Computed values

ordered Ta$_{0.5}$Nb$_{0.5}$C (space group P$\bar{6}$m2), +2.25% (10$\bar{1}$0) biaxial strain, out-of-plane dimension fixed | r2SCAN meta-GGA | D(E$_F$) 0.820 states/eV per atom | average electron speed at the Fermi level 3.627 10⁵ m/s
ZrTi2N3 (space group I4/mmm) | DFT (PBEsol) | minimum optical phonon frequency ω$_{min}$ at the Γ point (imaginary modes negative) 189.1 1/cm
intermetallic Au$_5$Cu$_3$Sn$_8$ (space group P$\bar{3}$m1) | DFT (PBE) | atomic volume 22 Å3/atom
ordered Cs$_{0.5}$Rb$_{0.5}$BaCl$_3$ (space group P4/mmm) | PW91 (remark: doubtful) | orientationally averaged effective hole mass (harmonic average) 2.857 m0
ordered Sc$_{0.75}$In$_{0.25}$N (space group P4/mmm) | r2SCAN meta-GGA | minimum optical phonon frequency ω$_{min}$ at the Γ point (imaginary modes negative) 126.6 1/cm
ordered NaTa$_{0.5}$Nb$_{0.5}$O$_3$ (space group Fm$\bar{3}$m), 12 GPa | HSE06@PBE | calculated smallest valence-to-conduction band gap at the same k-point 3.917 eV
WMo3S8 (space group P-6m2), on the lattice of WMo3Se8 | rev-vdW-DF2 | calculated smallest valence-to-conduction band gap at the same k-point 1.105 eV
tin nitride (space group I$\bar{4}$3d) | DFT-LDA (remark: doubtful: the gap is so narrow that the bands may be inverted) | orientationally averaged effective hole mass (harmonic average) 1.920 m0
ordered Ca$_{0.5}$Sr$_{0.5}$SnO$_3$ (space group P4/mmm) | DFT (PBEsol) | calculated smallest valence-to-conduction band gap at the same k-point 1.564 eV
Hf3ZrO8 (space group P1) | r2SCAN meta-GGA | calculated energy gap 4.7 eV
alpha-manganese(III) oxide (space group Ia$\bar{3}$) | PET-OMat-S (machine-learned potential) | atomic volume 11 Å3/atom [observed: volume 10.43 Å³/atom (diffraction)]
cadmium metastannate (space group R32) | DFT (PBEsol) | G$_{VRH}$ 48.87 GPa | Young's modulus (Voigt–Reuss–Hill average) 132.5 GPa | C$_{11}$ 242.6 GPa | C$_{12}$ 150.2 GPa | C$_{13}$ 101.8 GPa